Simulation summary

crystal & symmetry & system & method & remark & result & observed \\
\hline
defect chalcopyrite CdGa$_2$S$_4$ & - & temperature: 300 & Boltzmann equation in r2SCAN & - & Tr(κ$_L$)/3 (r2SCAN, T = 300 K) 7.58 W/m·K; lattice thermal conductivity along the least conductive direction at 300 K (BTE, r2SCAN) 7.47 W/m·K; lattice thermal conductivity anisotropy ratio κ$_{max}$/κ$_{min}$ at 300 K (BTE, r2SCAN) 1.04; average phonon broadening relative to mode frequency at 300 K from the BTE with the r2SCAN functional 1.00 %; wave-like tunneling fraction of the lattice thermal conductivity at 300 K from the Boltzmann transport equation with r2SCAN 1.00 % & - \\
triclinic YMoN$_2$ & P$\bar{1}$ & temperature: 300 & Boltzmann equation in r2SCAN & - & Tr(κ$_L$)/3 (r2SCAN, T = 300 K) 15.78 W/m·K; lattice thermal conductivity along the least conductive direction at 300 K (BTE, r2SCAN) 12.94 W/m·K; lattice thermal conductivity anisotropy ratio κ$_{max}$/κ$_{min}$ at 300 K (BTE, r2SCAN) 1.43; average phonon broadening relative to mode frequency at 300 K from the BTE with the r2SCAN functional 0.65 %; wave-like tunneling fraction of the lattice thermal conductivity at 300 K from the Boltzmann transport equation with r2SCAN 1.59 % & - \\
rhombohedral Y$_2$GaTe & R$\bar{3}$m & temperature: 300 & Boltzmann equation in r2SCAN & without scattering by electrons; metallic, and in good metals electrons carry most of the heat; the lattice part leaves out scattering by electrons, so may be too high & Tr(κ$_L$)/3 (r2SCAN, T = 300 K) 8.9 W/m·K; lattice thermal conductivity along the least conductive direction at 300 K (BTE, r2SCAN) 8.22 W/m·K; lattice thermal conductivity anisotropy ratio κ$_{max}$/κ$_{min}$ at 300 K (BTE, r2SCAN) 1.25 & - \\
orthorhombic Sr$_3$Sn$_2$O$_7$ & Cmc2$_1$ & temperature: 300 & Boltzmann equation in r2SCAN & - & Tr(κ$_L$)/3 (r2SCAN, T = 300 K) 2.54 W/m·K; lattice thermal conductivity along the least conductive direction at 300 K (BTE, r2SCAN) 2.15 W/m·K; lattice thermal conductivity anisotropy ratio κ$_{max}$/κ$_{min}$ at 300 K (BTE, r2SCAN) 1.34; average phonon broadening relative to mode frequency at 300 K from the BTE with the r2SCAN functional 3.70 %; wave-like tunneling fraction of the lattice thermal conductivity at 300 K from the Boltzmann transport equation with r2SCAN 22.00 % & - \\
Y2GeO5 & C2/c & temperature: 300 & Boltzmann equation in r2SCAN & - & Tr(κ$_L$)/3 (r2SCAN, T = 300 K) 3.2 W/m·K; lattice thermal conductivity along the least conductive direction at 300 K (BTE, r2SCAN) 3.02 W/m·K; lattice thermal conductivity anisotropy ratio κ$_{max}$/κ$_{min}$ at 300 K (BTE, r2SCAN) 1.11; average phonon broadening relative to mode frequency at 300 K from the BTE with the r2SCAN functional 2.17 %; wave-like tunneling fraction of the lattice thermal conductivity at 300 K from the Boltzmann transport equation with r2SCAN 16.74 % & - \\
trigonal SrScIO$_6$ & P312 & temperature: 300 & Boltzmann equation in r2SCAN & - & Tr(κ$_L$)/3 (r2SCAN, T = 300 K) 5.75 W/m·K; lattice thermal conductivity along the least conductive direction at 300 K (BTE, r2SCAN) 4.13 W/m·K; lattice thermal conductivity anisotropy ratio κ$_{max}$/κ$_{min}$ at 300 K (BTE, r2SCAN) 1.59; average phonon broadening relative to mode frequency at 300 K from the BTE with the r2SCAN functional 1.30 %; wave-like tunneling fraction of the lattice thermal conductivity at 300 K from the Boltzmann transport equation with r2SCAN 2.36 % & - \\
rutile GeO2 & P42/mnm & temperature: 300 & Boltzmann equation in r2SCAN & - & Tr(κ$_L$)/3 (r2SCAN, T = 300 K) 46.8 W/m·K; lattice thermal conductivity along the least conductive direction at 300 K (BTE, r2SCAN) 39.04 W/m·K; lattice thermal conductivity anisotropy ratio κ$_{max}$/κ$_{min}$ at 300 K (BTE, r2SCAN) 1.59; average phonon broadening relative to mode frequency at 300 K from the BTE with the r2SCAN functional 0.86 %; wave-like tunneling fraction of the lattice thermal conductivity at 300 K from the Boltzmann transport equation with r2SCAN 0.57 % & GeO2 (P42/mnm): thermal conductivity 52.9 W/(m K) (film, 1100 nm, along c, 300 K, time-domain thermoreflectance) \\
Mn2CrSbO6 & R3 & temperature: 300 & Boltzmann equation in r2SCAN & without scattering by spins & Tr(κ$_L$)/3 (r2SCAN, T = 300 K) 8.31 W/m·K; lattice thermal conductivity along the least conductive direction at 300 K (BTE, r2SCAN) 5.92 W/m·K; lattice thermal conductivity anisotropy ratio κ$_{max}$/κ$_{min}$ at 300 K (BTE, r2SCAN) 1.60 & - \\
cubic ordered Mg$_{0.25}$Cd$_{0.75}$S & P$\bar{4}$3m & temperature: 300 & Boltzmann equation in r2SCAN & - & Tr(κ$_L$)/3 (r2SCAN, T = 300 K) 8.94 W/m·K; lattice thermal conductivity along the least conductive direction at 300 K (BTE, r2SCAN) 8.94 W/m·K; lattice thermal conductivity anisotropy ratio κ$_{max}$/κ$_{min}$ at 300 K (BTE, r2SCAN) 1.00; average phonon broadening relative to mode frequency at 300 K from the BTE with the r2SCAN functional 1.45 %; wave-like tunneling fraction of the lattice thermal conductivity at 300 K from the Boltzmann transport equation with r2SCAN 1.52 % & - \\
löllingite (FeAs$_2$) & - & temperature: 300 & Boltzmann equation in r2SCAN & - & Tr(κ$_L$)/3 (r2SCAN, T = 300 K) 38.07 W/m·K; lattice thermal conductivity along the least conductive direction at 300 K (BTE, r2SCAN) 35.11 W/m·K; lattice thermal conductivity anisotropy ratio κ$_{max}$/κ$_{min}$ at 300 K (BTE, r2SCAN) 1.18; average phonon broadening relative to mode frequency at 300 K from the BTE with the r2SCAN functional 0.29 %; wave-like tunneling fraction of the lattice thermal conductivity at 300 K from the Boltzmann transport equation with r2SCAN 0.23 % & - \\
antiperovskite Li3OBr & Pm-3m & temperature: 300 & Boltzmann equation in r2SCAN & - & Tr(κ$_L$)/3 (r2SCAN, T = 300 K) 5.1 W/m·K; lattice thermal conductivity along the least conductive direction at 300 K (BTE, r2SCAN) 5.10 W/m·K; lattice thermal conductivity anisotropy ratio κ$_{max}$/κ$_{min}$ at 300 K (BTE, r2SCAN) 1.00; average phonon broadening relative to mode frequency at 300 K from the BTE with the r2SCAN functional 4.06 %; wave-like tunneling fraction of the lattice thermal conductivity at 300 K from the Boltzmann transport equation with r2SCAN 7.74 % & - \\
monoclinic ZnGeAsP & Cc & temperature: 300 & Boltzmann equation in r2SCAN & - & Tr(κ$_L$)/3 (r2SCAN, T = 300 K) 22.0 W/m·K; lattice thermal conductivity along the least conductive direction at 300 K (BTE, r2SCAN) 20.77 W/m·K; lattice thermal conductivity anisotropy ratio κ$_{max}$/κ$_{min}$ at 300 K (BTE, r2SCAN) 1.13; average phonon broadening relative to mode frequency at 300 K from the BTE with the r2SCAN functional 0.71 %; wave-like tunneling fraction of the lattice thermal conductivity at 300 K from the Boltzmann transport equation with r2SCAN 0.36 % & - \\